Calculated properties

[r2SCAN+D3(BJ)] ThCdBr6 in C2/m, no. 12: ΔHf = -1.78 eV atom⁻¹
[N12] Al3Rh4Ti in P4/mmm, no. 123: ΔHf = -1.02 eV atom⁻¹
[PET-OMat-S (machine-learned potential)] InIrFeTi in F-43m, no. 216: ΔHf = -0.34 eV atom⁻¹
[r2SCAN] AlTaTi2C2 in P3m1, no. 156: ΔHf = -0.88 eV atom⁻¹
[SOGGA11] ordered TiS0.5Se1.5 in P-3m1, no. 164 (remark: doubtful: it includes the strain energy of another functional's geometry): ΔHf = -1.12 eV atom⁻¹
[WC] antifluorite Mg2Ge in Fm-3m: ΔHf = -0.30 eV atom⁻¹ [experimental value: formation enthalpy -115 kJ/mol (298 K, derived from thermodynamic data)]
[r2SCAN] Al3Cd3Sb3SO2 in Cm, no. 8: ΔHf = -0.75 eV atom⁻¹
[LDA] AlNaCs2BrF5 in I4mm, no. 107: ΔHf = -3.04 eV atom⁻¹
[PBEsol] NaScAg2Cl6 in R3: ΔHf = -1.42 eV atom⁻¹
[r2SCAN+SOC] chalcopyrite TlCuSe2: ΔHf = -0.30 eV atom⁻¹ [experimental value: formation enthalpy -97.91 kJ/mol (298 K, EMF with Cu4RbCl3I2 solid electrolyte)]
[MACE-MPA-0 (machine-learned potential)] Ti2SnO in Cmmm, no. 65: ΔHf = -1.18 eV atom⁻¹
[HSE06] HgMgGe2As3P in P1, no. 1: ΔHf = -0.20 eV atom⁻¹
[r2SCAN] In2AuTi in P4/mmm, no. 123: ΔHf = -0.28 eV atom⁻¹
[HSE06] CuCaP in P63/mmc, no. 194: ΔHf = -0.96 eV atom⁻¹
[r2SCAN] SiGeN2O in P1, no. 1: ΔHf = -1.19 eV atom⁻¹
[r2SCAN] AuAt in F-43m, no. 216: ΔHf = -0.05 eV atom⁻¹